DFT results

When SrLa2S3F2 (P4/nmm, #129) is calculated with r²SCAN, the mass density is 4.90 g/cc, the energy relative to the most stable decomposition products is 47 meV atom⁻¹ and the cohesive energy of the solid is 5.70 eV atom⁻¹.
When ScCu4Al6Si2 (Immm) is calculated with r²SCAN, the mass density is 4.58 g/cc, the cohesive energy of the solid is 4.04 eV atom⁻¹ and the D(EF) is 0.359 per eV per atom.
When Al is calculated with PBE, the mass density is 2.72 g/cc, the energy relative to the most stable decomposition products is 1 meV atom⁻¹, the cohesive energy of the solid is 3.43 eV atom⁻¹ and the D(EF) is 0.40 per eV per atom. As measured, it has a density of 2.7 g/cm³ (fcc) and a cohesive energy of 3.43 eV per atom (with the zero-point energy taken out).
When LuYNi (Pnma) is calculated with r²SCAN, the mass density is 7.97 g/cc, the energy relative to the most stable decomposition products is 25 meV atom⁻¹, the cohesive energy of the solid is 4.64 eV atom⁻¹ and the D(EF) is 0.95 per eV per atom.
When the copper iron sulfide CuFe2S6 (P21212, #18) is calculated with r2SCAN+rVV10, the mass density is 4.73 g/cc, the cohesive energy of the solid is 4.02 eV atom⁻¹ and the D(EF) is 0.182 per eV per atom.
We ran r²SCAN on CsIr2Sn2 intermetallic (I4/mmm, #139) and found that its mass density is 8.76 g/cc, its energy relative to the most stable decomposition products is 131 meV atom⁻¹, its cohesive energy of the solid is 4.43 eV atom⁻¹ and its D(EF) is 0.40 per eV per atom.
When the cesium rubidium gadolinium oxide Cs3Rb4GdO5 (P1, #1) is calculated with r²SCAN, the mass density is 4.73 g/cc, the energy relative to the most stable decomposition products is 9 meV atom⁻¹ and the cohesive energy of the solid is 3.41 eV atom⁻¹.
When BaIr2Sn2 (P4/nmm) is calculated with PBE, the mass density is 10.62 g/cc, the cohesive energy of the solid is 4.99 eV atom⁻¹ and the D(EF) is 0.57 per eV per atom.
When the scandium cobalt silicide Sc2Co3Si5 (P4/mnc, #128) is calculated with r²SCAN, the mass density is 5.09 g/cc, the energy relative to the most stable decomposition products is 17 meV atom⁻¹ and the D(EF) is 0.35 per eV per atom.
We ran PBE on the potassium copper selenide KCu4Se3 (P4/mmm, #123) and found that its mass density is 5.49 g/cc, its cohesive energy of the solid is 3.21 eV atom⁻¹ and its D(EF) is 0.39 per eV per atom.
We ran r²SCAN on the bismuth cadmium gallium oxide BiCd2GaO6 (R3, #146) and found that its mass density is 8.14 g/cc, its energy relative to the most stable decomposition products is 40 meV atom⁻¹ and its cohesive energy of the solid is 3.74 eV atom⁻¹.
When CaMg2Pd intermetallic (Cmcm, #63) is calculated with r²SCAN, the mass density is 3.51 g/cc, the energy relative to the most stable decomposition products is -9 meV atom⁻¹, the cohesive energy of the solid is 2.88 eV atom⁻¹ and the D(EF) is 0.56 per eV per atom.